KAg2SbS4 (I-42m): theory against experiment

### Lattice constant c
| source | value | notes |
|---|---|---|
| HSE06+D3 | 8.206 Å | calculated |
| RPBE | 9.661 Å | calculated |
| r2SCAN-L | 8.54 Å | calculated |
| PBE0 | 8.989 Å | calculated |
| vdW-DF3-opt2 | 8.436 Å | calculated |
| LDA | 8.604 Å | calculated |
| GGA-PBEsol | 8.803 Å | calculated |
| r2SCAN+D4 | 8.441 Å | calculated |
| GGA-PBE | 9.234 Å | calculated |
| revPBE+D3 | 8.048 Å | calculated |
| r²SCAN | 8.645 Å | calculated |
| HSE | 9.025 Å | calculated |
| optB86b-vdW | 8.422 Å | calculated |
| revPBE | 9.586 Å | calculated |
| lab | 8.438 Å | crystal structure determination |

### Volume
| source | value | notes |
|---|---|---|
| GGA-PBE | 26.61 Å³/atom | calculated |
| revPBE | 28 Å³/atom | calculated |
| LDA | 23.6 Å³/atom | calculated |
| vdW-DF3-opt2 | 24.81 Å³/atom | calculated |
| r2SCAN+D4 | 24.81 Å³/atom | calculated |
| HSEsol | 24.79 Å³/atom | calculated |
| HSE | 26.17 Å³/atom | calculated |
| GGA-PBEsol | 24.69 Å³/atom | calculated |
| r2SCAN+rVV10 | 24.59 Å³/atom | calculated |
| HSE06+D3 | 23.92 Å³/atom | calculated |
| PBE0 | 26.09 Å³/atom | calculated |
| vdW-DF2 | 28.22 Å³/atom | calculated |
| r2SCAN+D3 | 24.56 Å³/atom | calculated |
| r²SCAN | 25.39 Å³/atom | calculated |
| lab | 25.01 Å³/atom | diffraction |

### Lattice constant a
| source | value | notes |
|---|---|---|
| AM05 | 6.667 Å | calculated |
| GGA-PBEsol | 6.698 Å | calculated |
| r2SCAN+rVV10 | 6.865 Å | calculated |
| SCAN | 6.826 Å | calculated |
| PBE0 | 6.814 Å | calculated |
| HSE | 6.808 Å | calculated |
| r2SCAN+D3 | 6.858 Å | calculated |
| vdW-DF2 | 7.083 Å | calculated |
| r2SCAN0 | 6.868 Å | calculated |
| r2SCANh | 6.862 Å | calculated |
| PBE+D3 | 6.838 Å | calculated |
| GGA-PBE | 6.788 Å | calculated |
| r²SCAN | 6.856 Å | calculated |
| HSEsol | 6.744 Å | calculated |
| lab | 6.886 Å | diffraction |